DFT results

cubic RbCdF₃ (cell parameters taken from CsCdF₃) was studied in DFT (PBEsol), where its static relative permittivity equals 21.8.
Within DFT (PBE), the tin carbide SnC₇ (#215) is found to have a static relative permittivity of 8.7.
Within DFT (PBEsol), the cesium copper bromide CsCu₂Br₃ (#63) (3 GPa) is found to have a static relative permittivity of 7.6.
In the lab, unstrained SrWO4 (scheelite, I41/a) shows a static permittivity of 8.1 (ceramic, microwave frequency). scheelite SrWO4 (I41/a) (+2.4% uniaxial strain along [001]) was studied in DFT (PBEsol), where its static relative permittivity equals 9.4.
As measured, ZnS (F-43m) has a static permittivity of 8.9 (300 K, oscillator fit to infrared reflectivity). zinc-blende ZnS (F-43m) was studied in DFT (PBE), where its static relative permittivity equals 9.4.
InAlP2 (P-4m2) was studied in DFT (PBE), where its static relative permittivity equals 12.2.
When MgAl2O4 (Fd-3m) is measured, the static permittivity is 7.99 (microwave measurement). normal spinel MgAl₂O₄ was studied in DFT (PBEsol), where its static relative permittivity equals 8.2.
In the lab, unstrained GaP (cubic, F-43m) shows a static permittivity of 11.1. zinc-blende GaP ((001)-plane biaxial strain: +2.4%, cell clamped out of plane) was studied in DFT (PBE) (remark: doubtful), where its static relative permittivity equals 13.9.
Within DFT (PBE), Zn₂SSe (#115) ((001)-plane biaxial strain: +3%, cell clamped out of plane) (remark: doubtful) is found to have a static relative permittivity of 11.2.
Within DFT (PBEsol), pyrochlore Lu₂Zr₂O₇ is found to have a static relative permittivity of 72.7.
half-Heusler TiPtGe (+1.6% uniaxial strain parallel to [001]) was studied in DFT (PBE), where its static relative permittivity equals 25.1.
Within DFT (PBEsol), Mg2ZnO3 (P-3m1) (+2% biaxial strain in the (0001) plane) is found to have a static relative permittivity of 15.9.
SnSi3C4 (P-43m) was studied in DFT (r2SCAN), where its static relative permittivity equals 10.9.
Measurements on unstrained BN (cubic) find a static permittivity of 7.1 (polycrystal, 298 K, hot-pressed compact of crystallites, infrared reflectivity oscillator analysis). Within DFT (PBE), w-BN (+3% biaxial strain parallel to (0001)) is found to have a static relative permittivity of 7.1.
When unstrained ZrO2 (tetragonal, P42/nmc) is measured, the static permittivity is 26 (ceramic, 298 K, at 100 kHz). t-ZrO₂ (-0.75% uniaxial strain parallel to [110]) was studied in DFT (PBEsol), where its static relative permittivity equals 47.0.
GeTiO₄ (#65) was studied in DFT (PBEsol) (remark: doubtful), where its static relative permittivity equals 65.2.